DFT results

When tetragonal Rb2AgAsSe4 (I-42m, No. 121) is calculated with r²SCAN+rVV10, the density ρ is 4.80 g/cc, the decomposition energy (negative if stable) is 29 meV per atom and the cohesive energy of the solid is 3.01 eV per atom.

When orthorhombic TiFe (Cmmm, No. 65) is calculated with PBE, the total magnetic moment per atom is 0.1 μ_B/atom.

We ran r2SCAN on tetragonal Nd2ReO5 (I4/m, No. 87) and found that its formation energy from the elements is -3.0 eV per atom.

We ran r2SCAN on tetragonal Cr3ReN (P4/mmm, No. 123) and found that its total magnetic moment per atom is 0.3 μ_B/atom.

We ran r2SCAN on monoclinic Mn2AlReO6 (P2_1/c, No. 14) and found that its density ρ is 7.00 g/cc and its cohesive energy of the solid is 5.59 eV per atom.

We ran r2SCAN on L1₁-ordered PtCu and found that its density ρ is 15.77 g/cc, its cohesive energy of the solid is 4.97 eV per atom and its density of states at the Fermi level is 0.38 per eV per atom. As measured, PtCu (hongshiite, R-3m) has a density of 15.63 g/cm³.

We ran r2SCAN on monoclinic Ca2RuRhIn2 (P2_1/m, No. 11) (no spin) and found that its B0 is 77 GPa.

We ran PBE on Cs4AuSb (I41/amd) and found that its theoretical energy gap is 0.5 eV.

When CrAsO5 (P4/n) is calculated with a learned potential, which relaxed it where DFT didn't, the V (MLIP-relaxed) is 12.00 Å³ per atom, the energy of formation from structural optimisation using only a machine-learning force field is -1.526 eV per atom and the energy above hull (E_hull) from relaxation with only a machine learning interatomic potential is 49 meV per atom.

We ran r2SCAN on cubic Y2RuRh (Fm-3m, No. 225) and found that its formation energy from the elements is -0.6 eV per atom.

When hexagonal NbVSi (P-62m, No. 189) is calculated with r2SCAN, the formation energy from the elements is -0.7 eV per atom.

We ran HSE06 on Ba2AcNbO6 (P21/c) and found that its theoretical minimum direct band gap is 4.74 eV.

When hexagonal LiVCl3 (P6_322, No. 182) is calculated with HSE06, the total magnetic moment per atom is 0.0 μ_B/atom.

When rhombohedral AuCrS2 (R-3m, No. 166) is calculated with r²SCAN+rVV10, the total magnetic moment per atom is 0.0 μ_B/atom.

When MnHfO3 (R3c) is calculated with r²SCAN+U, the formation energy from the elements is -3.1 eV per atom.

We ran r2SCAN on rhombohedral La2CeO5 (R-3m, No. 166) and found that its density ρ is 6.75 g/cc, its decomposition energy (negative if stable) is 6 meV per atom and its cohesive energy of the solid is 6.94 eV per atom.

We ran r2SCAN on orthorhombic vanadium(III) oxyfluoride (Pmn2_1, No. 31) and found that its volume per atom is 11 Å³ per atom.

We ran r²SCAN+rVV10 on Cs2KAg2Cl5 (Immm) and found that its volume per atom is 31 Å³ per atom.

When trigonal LaHfSbO6 (P312, No. 149) is calculated with HSE06, the volume per atom is 14 Å³ per atom.

We ran r²SCAN+rVV10 on ullmannite-type PdSbTe and found that its volume per atom is 24 Å³ per atom. As measured, it has a volume of 23.27 Å³/atom (diffraction).

When trigonal La9Ni2Te8 (P-3m1, No. 164) (no spin) is calculated with r2SCAN, the density ρ is 6.54 g/cc, the cohesive energy of the solid is 4.86 eV per atom and the density of states at the Fermi level is 0.67 per eV per atom.

We ran r²SCANh on orthorhombic Li4CuAlSe4 (I222, No. 23) and found that its theoretical energy gap is 3.5 eV.

We ran r2SCAN on kappa-Hf9Mo4Ni and found that its energy release (−ΔE) on reactive uptake of F2 is 10.13 eV per molecule and its gravimetric F2 uptake in the first step is 22.3 %.

We ran r2SCAN on trigonal Pd6Ag2B (P-3m1, No. 164) and found that its formation energy from the elements is -0.2 eV per atom.

When orthorhombic Li3BaAgS3 (Pmm2, No. 25) is calculated with HSE06, the theoretical minimum direct band gap is 2.64 eV and the density ρ is 3.90 g/cc.

When trigonal Li9Sn2Si (P3m1, No. 156) (compare: mixture) is calculated with BEEF-vdW against the same mixture, the BEEF-vdW energy relative to the mixture of competing phases is 27 meV per atom.

When monoclinic LaNi8 (C2/m, No. 12) is calculated with r2SCAN, the theoretical energy gap is 0.0 eV.

When trigonal Ac3BiO6 (P3m1, No. 156) is calculated with r2SCAN, the volume per atom is 18 Å³ per atom.

We ran r²SCAN+rVV10 on tetragonal BaLa2Te4 (I-42d, No. 122) (no spin) and found that its formation energy from the elements is -2.0 eV per atom.

When Zr2Ir6B (Fm-3m) is calculated with r2SCAN, the shear modulus μ is 153.8 GPa and the elastic modulus is 392 GPa.

When triclinic ordered Mg0.5Cd0.5P4 (P-1, No. 2) is calculated with r2SCAN, the total magnetic moment per atom is 0.0 μ_B/atom.

When tetragonal Ca2NiO2Br2 (I4/mmm, No. 139) is calculated with r²SCAN+rVV10, the total magnetic moment per atom is 0.0 μ_B/atom.